HSE12 predicts that TiYGe in No. 139 has a magnetic moment per atom of 0.66 μB/atom. optPBE-vdW predicts that Ni₃Fe₅B₄ in No. 38 has a magnetic moment per atom of 0.72 μB/atom. mBJ predicts that NiC2N2S2 in C2/m has a magnetic moment per atom of 0.29 μB/atom. DFT (PBEsol) gives the (110) surface plane of nickel(II) molybdate in No. 63 (4.7 Å thick) a magnetic moment per atom of 0.33 μB/atom. AM05 gives a (100) surface slab of Fe₄YGe₂ (thickness ≈ 7 Å) a magnetic moment per atom of 0.67 μB/atom. DFT (PBEsol) predicts that the (001) surface plane of oP10-iron tetraboride (6.0 Å thick) has a magnetic moment per atom of 0.10 μB/atom. r2SCAN meta-GGA predicts that the (100) surface plane of Cu₅Ni₄Co in No. 12 (6.2 Å thick) has a magnetic moment per atom of 0.43 μB/atom. r²SCAN+rVV10 predicts that the (110) surface of MnIr2Al3 in P4/mmm (8.3 Å film) has a magnetic moment per atom of 0.62 μB/atom. DFT (PBEsol) predicts that In₃Co₂ in No. 164 has a magnetic moment per atom of 0.14 μB/atom. r2SCAN meta-GGA predicts that Y2Ni7 in R-3m has a magnetic moment per atom of 0.20 μB/atom. Measurements on it find a net moment of 0.0622 μB/atom. DFT (PBEsol) predicts that the (010) surface plane of Pt₃Mn₂Ti in No. 65 (11.8 Å thick) (remark: not the ground state) has a magnetic moment per atom of 1.22 μB/atom. DFT (PBEsol) gives the (100) surface plane of NiPdCo in No. 12 (15.9 Å thick) a magnetic moment per atom of 0.96 μB/atom. r2SCAN meta-GGA gives the (10-10) surface of Mn2AlO6 in P-31m (16.3 Å film) a magnetic moment per atom of 0.56 μB/atom. DFT-LDA gives In₅NiCo₄ in No. 123 a magnetic moment per atom of 0.20 μB/atom. WC predicts that Ru₃Co₃Ge₂Si in No. 189 has a magnetic moment per atom of 0.62 μB/atom. PBEsol+U predicts that U2O2Te in I4/mmm has a magnetic moment per atom of 1.20 μB/atom. r2SCAN meta-GGA predicts that a (100) surface slab of Pd₂CeSi₂ (t ≈ 8 Å, outermost Ce atoms replaced with La) has a magnetic moment per atom of 0.08 μB/atom. BEEF-vdW predicts that the (110) surface plane of Pd₂PtFe₃ in No. 47 (4.3 Å thick) has a magnetic moment per atom of 1.71 μB/atom. DFT (PBEsol) predicts that a sheet of U4O8Br3Cl has a magnetic moment per atom of 0.25 μB/atom. r2SCAN meta-GGA gives Cu₈V in No. 139 (remark: not the ground state) a magnetic moment per atom of 0.31 μB/atom. r2SCAN meta-GGA predicts that Fe4PtNi3 in R3m has a magnetic moment per atom of 1.77 μB/atom. BEEF-vdW gives GdBaO₂ in No. 12 a magnetic moment per atom of 1.70 μB/atom. DFT (PBEsol) predicts that the (111) surface of Cs2OsCl6 in Fm-3m (11.7 Å film) has a magnetic moment per atom of 0.22 μB/atom. HSE12s gives the (001) surface plane of Ni₂Co₂Ru in No. 12 (10.6 Å thick) (remark: doubtful: the cells may be in different spin or electronic states, so their differences needn't come from the stated change) a magnetic moment per atom of 1.63 μB/atom.